First-principles data

monoclinic B2S3 (space group P21/c) | r2SCAN+rVV10 | unit-cell parameter a: 3.961 Å | unit cell dimension b: 10.724 Å | unit cell dimension c: 18.718 Å | lattice parameter β: 97.88 °
BaZnOS (space group Cmcm) | optB86b-vdW | mean atomic volume: 19.3 Å³ per atom; vs experiment: volume = 19.47 Å³/atom (240 K, diffraction)